DFT results

crystal & space group & system & functional & result & experiment \\
\hline
AlB2-type niobium diboride & #191 & - & r2SCAN & resistivity at 300 K 9.8 μΩ cm & resistivity 32 μΩ cm (300 K) \\
4H-metallic silver & #194 & biaxially strained by -1.5% in the (0001) plane & PBE & calculated band gap 0.00 eV & unstrained Ag (Fm-3m): band gap 0 eV (a metal, no gap) \\
WC-type tantalum(IV) carbide & #187 & - & PBE+SOC & density of states within about 0.2 eV of the Fermi level 0.797 states/eV per atom; mean Fermi velocity 3.714 10⁵ m/s & - \\
Ga$_2$AlP$_2$Sb & #119 & - & LDA & transverse speed of sound in a polycrystal 3.135 km/s; elastic Debye temperature 368.5 K & - \\
AlB2-type HfB2 & P6/mmm & - & PET-MAD-S 1.6 (machine-learned potential) & formation energy -1.08 eV/atom & formation enthalpy -80 kcal/mol, or -1.16 eV/atom (298 K) \\
B1 calcium monosulfide & - & at 2 gigapascals & PBEsol & mean electronic relative permittivity 5.295; long-wavelength refractive index (mean over directions) 2.301; birefringence (extraordinary less ordinary index) 0.000 & - \\
scandium trialuminide & #221 & keeping the RhAl$_3$ lattice & PET-OMat-S (machine-learned potential) & bulk modulus 164 GPa & unstrained ScAl3 (L12 ordered cubic, Pm-3m): bulk modulus 91.5 GPa (298 K) \\
NiRu intermetallic & #123 & - & PET-OMAD-S (machine-learned potential) & elastic constant C44 176.9 GPa; Poisson's ratio (Hill average) 0.299; longitudinal speed of sound in a polycrystal 6.301 km/s; transverse speed of sound in a polycrystal 3.376 km/s; elastic Debye temperature 491.1 K & - \\